Simulation summary

| compound | space group | case | method | mean atomic volume [Å³ per atom] | experimental value |
|---|---|---|---|---|---|
| B8 BaO | - | -2.4% uniaxial strain parallel to [1-100] | SG4 | 19.7 | - |
| monoclinic ZnMoO4 | P2/c | - | r²SCAN | 10.9 | ZnMoO4 (P-1): volume = 14.27 Å³/atom (diffraction) |
| FeCo2Sn4 | I4/mmm | - | optB88-vdW | 17.8 | - |
| tetragonal Mg2ScPd3 | P4/mmm | +3% uniaxial strain parallel to [110] | AM05 | 16.4 | - |